Simulation summary

compound & symmetry & system & theory & remark & result & experiment \\
\hline
In7Te10 & R32 & temperature: 300 & Boltzmann equation in PBEsol & - & PBEsol-BTE ⟨κ$_{lat}$⟩ at 300 K 0.26 W/(m·K); lowest directional κ$_L$ at 300 K from the PBEsol phonon Boltzmann transport equation 0.21 W/(m·K); lattice thermal conductivity anisotropy κ$_{max}$/κ$_{min}$ at 300 K (PBEsol, BTE) 1.69; mean frequency-normalised phonon broadening at 300 K from Boltzmann transport with the PBEsol functional 4.40 %; relative contribution of phonon coherences to the lattice thermal conductivity at 300 K (BTE, PBEsol) 36.94 % & - \\
Pr$_2$NiZrO$_6$ & P2$_1$/c & - & r²SCAN+U & - & ρ 6.74 g/cm^3; E$_{hull}$ (compound itself excluded from the hull) 8 meV atom⁻¹ & - \\
CaRh2O4 & Pnma & - & DFT (r2SCAN) & - & max. AOFM for longitudinal acoustic waves 7.47 10⁻¹⁵ s³/kg; largest Brillouin scattering figure of merit n⁷p²/ρv 63.7 10⁻⁹ m² s/kg; pressure coefficient of the mean refractive index -1.90 10⁻³ per GPa; maximum stress-optic coefficient 12.05 per TPa & - \\
Ti$_3$O$_3$N$_2$ & Cmcm & - & DD-r²SCANH & - & excess of the smallest direct bandgap over the fundamental bandgap at the DD-r2SCANH level 0.11 eV & - \\
Fe4Zn5 & I4/mmm & - & DFT (r2SCAN) & - & ρ 7.91 g/cm^3; E$_{hull}$ (compound itself excluded from the hull) 11 meV atom⁻¹; cohesive energy E$_c$ 2.89 eV/atom; Fermi-level density of states 0.40 per eV per atom & - \\
LiBeAs & P4/nmm & - & G0W0 with spin-orbit coupling & - & calculated bandgap 2.0 eV & - \\
RaNb$_7$O$_9$ & P4/mmm & - & DFT (r2SCAN) & - & magnetization M 0.0 μB per atom & - \\
ordered Cd$_{0.75}$Zn$_{0.25}$Se & P$\bar{4}$3m & - & AMSET without the carriers' screening of phonons (r²SCAN's bands fitted to HSE06's, with spin-orbit coupling) & - & p-type carrier mobility at 900 K computed with AMSET 7 cm²/(V s); p-type PF_max (AMSET, 900 K) 14.2 μW/(cm K²); AMSET-predicted Seebeck coefficient α at n$_h$ = 10¹⁹ cm⁻³ and T = 900 K 489 μV/K; peak p-type ZT at 900 K with an assumed lattice thermal conductivity 0.70; μ$_h$ (AMSET, 900 K, second-best axis) 7 cm²/(V s); hole POP scattering rate at 900 K (undoped crystal) 279.8 per ps & - \\
CeTeO$_5$ & C2/c & - & hybrid DFT (HSE06) & - & V/N 14 A^3/atom & - \\
ScRhGa$_3$ & Pm$\bar{3}$m & - & DFT (r2SCAN) & - & heat of formation -0.7 eV/atom & - \\
NaYS$_2$ & R$\bar{3}$m & start: r²SCAN & GW (G0W0@r²SCAN) & - & calculated bandgap 4.0 eV & NaYS2 (R-3m): optical gap = 4.01 eV (at room temperature, from photoluminescence excitation spectra, on an Eu-doped single crystal) \\
Hf2VAl3 & P63/mmc & - & DFT (r2SCAN) & - & ρ 7.78 g/cm^3; E$_{hull}$ (compound itself excluded from the hull) 28 meV atom⁻¹; cohesive energy E$_c$ 5.15 eV/atom; Fermi-level density of states 0.25 per eV per atom & - \\
MgP$_2$ & Pna2$_1$ & - & DFT (r2SCAN) & - & modulus of elasticity in shear 25 GPa; Young's modulus E 65 GPa & - \\
PtSi$_3$P$_2$ & P1 & - & DD-RSH-CAM with spin-orbit coupling & - & calculated bandgap 0.8 eV & - \\
PbSnTe2 & R-3m & - & hybrid DFT (HSE06) & - & calculated lowest direct bandgap 0.72 eV; calculated electronic band gap E$_g$ with SOC included 0.13 eV & - \\
Cu$_2$Nb$_8$O$_{21}$ & C2/m & - & DFT (r2SCAN) & without LO-TO splitting & highest phonon wavenumber at q = 0 (without LO–TO splitting) 906 cm⁻¹ & - \\